GeSiCSn(11-20) surface (R3m, rhombohedral), thickness t = 9.4 Å | GGA-PBEsol | work function 4.56 eV
Sc3AlN4 (C2/m), (010) surface, 4.6 Å film | GGA-PBEsol | calculated band gap 0.34 eV
laitakarite (Bi4Se3), neutral Vac_Se (6-fold site), +0.8% biaxial strain in the (0001) plane, 28-atom supercell | PBE+D3(BJ) | mean outward shift of the defect site's first shell of neighbours -0.107 Å | largest shift of a host atom 0.142 Å
In2Ga3AlAs3P3 (Cm) | GGA-PBEsol | mean distance from P to its 4 nearest neighbours 2.416 Å | mean distance from As to its 4 nearest neighbours 2.521 Å
ferroelectric LiTaO3, neutral Ta_Li, 40 atoms per supercell | GGA-PBEsol | mean outward shift of the defect site's first shell of neighbours 0.009 Å | largest shift of a host atom 0.177 Å
MoSi2-type Hf2Cu(110) surface (I4/mmm, tetragonal), thickness t = 11.0 Å | GGA-PBE | density of states within about 0.2 eV of the Fermi level 0.902 states/eV per atom
Cs2Rb2IrCuC4 (P3m1) | GGA-PBEsol | calculated band gap 0.83 eV
Hf2NbTa2C5 (Imm2, orthorhombic) | GGA-PBE | density of states within about 0.4 eV of the Fermi level 0.288 states/eV per atom
Au, Fe_Au, 1 out of 27 | PW91 (remark: doubtful) | density of states within about 0.4 eV of the Fermi level 0.334 states/eV per atom
CuInSe2(100) surface (Pmn2_1, orthorhombic), thickness t = 8.3 Å | PBE+D3 | ionization potential 4.71 eV [observed: CuInSe2 (I-42d): ionisation energy = 5.65 eV (single crystal, (011) face, photoelectron spectroscopy)]
YInSc4AlN7 (Imm2, orthorhombic) | revPBE (remark: doubtful: it includes the strain energy of another functional's geometry) | formation energy -1.45 eV/atom
AlSe (C2/m, monoclinic), sheet, number of layers: 1 | GLLB-SC | calculated band gap 3.00 eV